First-principles data

HSE06@PBE predicts that tetragonal HfSiO4 in No. 109 (at the lattice parameters of GeSiO4) has a calculated smallest valence-to-conduction band gap at the same k-point of 5.739 eV. PBE predicts that hexagonal Li2Ni3NbO8 in No. 186 (-3% equibiaxial strain in (0001)) has a magnetic moment per atom of 0.21 μB/atom. PBE predicts that rhombohedral TiTa3NbC5 in No. 160 (+2.25% equibiaxial strain in (10-10)) has a lattice parameter c of 39.37 Å, a crystallographic density Dx of 10.84 g cm⁻³, a nearest-neighbor distance averaged over all atoms of 2.223 Å, a minimum first-shell coordination distance d_min of C of 2.195 Å, a largest C–ligand distance in the first coordination shell of 2.282 Å and a (10-10) out-of-plane strain of -1.345 %. PBEsol gives CaPt5 in P6/mmm (+2% biaxial strain in the (11-20) plane) a lattice constant a of 5.373 Å, a lattice parameter c of 4.460 Å, a crystallographic density Dx of 15.40 g cm⁻³, a nearest-neighbor distance averaged over all atoms of 2.727 Å, a minimum first-shell coordination distance d_min of Pt of 2.615 Å and a largest Pt–ligand distance in the first coordination shell of 2.721 Å. As measured, unstrained CaPt5 (P6/mmm) has a = 5.322, c = 4.368 Å. PBEsol predicts that tetragonal Si2CGe in No. 122 (ε_biax = +2% in the (001) plane, all other strains zero) (remark: doubtful: the gap is so narrow that the bands may be inverted) has a CBM effective mass of 0.25 mₑ. vdW-DF-cx gives rocksalt GeSe an E_f of -0.30 eV atom⁻¹. In the lab, GeSe (Pnma) shows a formation enthalpy of -50.3 kJ/mol, or -0.26066 eV/atom (298.15 K). r2SCAN+rVV10 predicts that rhombohedral BaGeO3 in No. 155 has an E_f of -2.07 eV atom⁻¹. PBEsol predicts that tetragonal CsFe2SiAs in No. 107 (+0.5% equibiaxial strain in (001)) has an average volume per atom of 20.9 Å³/atom. HSE06@PBE gives HfZrGe2O8 in I-4 a calculated smallest valence-to-conduction band gap at the same k-point of 6.029 eV. rev-vdW-DF2 predicts that trigonal InAl5N6 in No. 156 has an E_f of -1.30 eV atom⁻¹. PBEsol predicts that tetragonal SrLaScO4 in No. 107 (at the lattice parameters of SrLaAlO4) has a lowest Γ-point phonon frequency excluding acoustic modes (imaginary reported as negative) of 111.8 cm⁻¹, an average electronic part of the relative permittivity of 4.815, an orientationally averaged refractive index in the long-wavelength limit of 2.194 and a birefringence (ne − no) of 0.005. GW (G0W0@PBE) gives cubic CsSnBr3 in Pm-3m (+2% uniaxial strain along [110]) a calculated bandgap energy of 1.36 eV. PBE predicts that Sm3Fe2Ge7 in Cmmm has a lattice constant a of 4.255 Å, a b-axis lattice constant of 25.33 Å and a lattice parameter c of 4.276 Å. PBE gives a freestanding sheet of BiSbSeTe2 (remark: doubtful) an E_vac − E_VBM of 5.27 eV. PBEsol gives cubic SrZrO3 in Pm-3m a calculated smallest valence-to-conduction band gap at the same k-point of 3.564 eV. optB88-vdW gives trigonal MoReS2Se2 in No. 156 (under 4.5 GPa pressure) an average volume per atom of 18.0 Å³/atom.